Simulation summary

Compound & Symmetry & System & lab value & Functional & Remark & Highest-frequency Γ mode without LO–TO splitting [1/cm] \\
\hline
CdZn2Ga2O6 & R3m & - & - & SevenNet-0 (machine-learned potential) & without LO-TO splitting & 618 \\
WMoS2Te2 & P3m1 & +1.5% biaxial strain in the (0001) plane & - & PET-OMat-S+D3(BJ) (machine-learned potential) & without LO-TO splitting & 419 \\
ordered Sr0.5Ca0.5ZrO3 & Imm2 & - & - & rigid-ion Morse (force field) & without LO-TO splitting & 928 \\
CaSc2TiO6 & Imm2 & - & - & MACE-MPA-0+D3(BJ) (machine-learned potential) & without LO-TO splitting & 681 \\
calcium sulfate (CaSO4) & F-43m & +1% [001] uniaxial strain & unstrained CaSO4 (Cmcm): highest zone-centre phonon 1160 cm⁻¹ (Raman) & MACE-MPA-0+D3(BJ) (machine-learned potential) & without LO-TO splitting & 1064 \\
HfZrS4 & P-4m2 & - & - & DFT (PBEsol) & without LO-TO splitting & 381 \\
zinc metasilicate (ZnSiO3) & C2/m & +3% uniaxial deformation along [010], cell otherwise fixed & - & PET-MAD-S 1.6+D3(BJ) (machine-learned potential) & without LO-TO splitting & 915 \\
GeSe & - & sheet & - & DFT (PBEsol) & without LO-TO splitting & 238 \\
Li2TaSbO6 & R3 & - & - & DFT (PBEsol) & without LO-TO splitting & 847 \\
Li2NiAlO4 & C2/m & - & - & PET-OMat-S (machine-learned potential) & without LO-TO splitting & 590 \\
lithium hexafluoroaurate (LiAuF6) & R-3 & -1.6% biaxial strain parallel to (0001) & - & r2SCAN meta-GGA & without LO-TO splitting & 631 \\
GaAl5Sb6 & Pmm2 & - & - & r2SCAN meta-GGA & without LO-TO splitting & 337 \\
Ce2GdO3 & P-3m1 & - & - & SevenNet-0 (machine-learned potential) & without LO-TO splitting & 394 \\
NbMo & Cmmm & -2% biaxial strain parallel to (001) & - & DFT-LDA & without LO-TO splitting & 260 \\
PtCu4 & Immm & - & - & DFT (PBEsol) & without LO-TO splitting & 239 \\
marcasite-type FeSe2 & Pnnm & -1.5% uniaxial strain along [001] & - & DFT-LDA & doubtful; without LO-TO splitting & 343 \\